Computed values

Task: estimate the r2SCAN+rVV10 result for C22H28Cd3N2O14P2 (P-1).
Answer: formation energy -0.61 eV/atom

Task: estimate the r2SCAN+U result for strontium cobaltite (SrCoO3) (R-3m).
Answer: nearest neighbours (Co–O) 1.91 Å and nearest neighbours (Sr–O) 2.70 Å

Task: estimate the r2SCAN+rVV10 shifted to the HSE06 gap result for NaPaI4 (C2/m).
Answer: computed onset above band gap 0.10 eV, onset of direct absorption at 10 per μm 1.33 eV and efficiency of an ideal solar cell 0.5 μm thick by direct absorption 25.1 %

Task: estimate the r²SCAN result for Ho5Re2O12 (C2/m).
Answer: bulk modulus 186 GPa

Task: estimate the r²SCAN result for Ti2TaNb8 (C2/m).
Answer: field gradient Vzz (Ti) 0.43 ×10²¹ V/m², field gradient's asymmetry (Ti) 0.32, quadrupole coupling size (Ti) 2.56 MHz, highest NQR line (Ti) 0.542 MHz, field gradient Vzz (Ta) 2.31 ×10²¹ V/m² and field gradient's asymmetry (Ta) 0.52

Q: What does r2SCAN+rVV10 give for CrSb3S8 (R-3m)?
A: The elastic constant (C11) is 134 GPa, the elastic constant (C12) is 36.8 GPa, the elastic constant (C13) is 11.8 GPa, the elastic constant (C33) is 35.5 GPa, the elastic constant (C44) is 11.8 GPa and the elastic constant (C14) is 4.0 GPa.

Q: What does r²SCAN give for Zr2PbC (P63/mmc) (remark: metallic, and in good metals electrons carry most of the heat)?
A: The bulk over shear modulus is 1.64, the longitudinal sound speed is 5.03 km/s, the transverse sound speed is 2.92 km/s, the mean sound speed is 3.24 km/s, the Debye temperature is 364 K and the minimum lattice thermal conductivity is 0.86 W/(m K).

Task: estimate the r²SCAN result for Rb2CaBe2S4 (C2/m).
Answer: electron mass (along b) 0.29 m_e, electron mass (at 11° from the normal to the ab plane) 1.0 m_e and electron mass (at 11° from a) 4.8 m_e

Q: What does HSE give for Li3YPu2Te6 (C2/m)?
A: The computed least direct gap is 1.59 eV.

Q: What does HSE give for Cu2MgSiS4 (I-42m)?
A: The computed least direct gap is 2.98 eV and the computed band gap with spin-orbit coupling is 2.96 eV.
Experimentally, Cu2MgSiS4 (Pmn21) has an optical gap of 3.2 eV (at an unstated temperature, by diffuse reflectance) and a band gap of 3.2 eV (powder, UV/Vis/NIR diffuse reflectance).

Task: estimate the HSE result for CuSO3 (C2/m).
Answer: computed band gap 2.77 eV

Q: What does r²SCAN give for CuRhSe2 (R-3m)?
A: The shear modulus is 22.1 GPa, the Young's modulus is 61.2 GPa, the Poisson ratio is 0.39, the density is 6.38 g/cm³, the hydrostatic bulk modulus is 83.2 GPa and the universal anisotropy index is 5.6.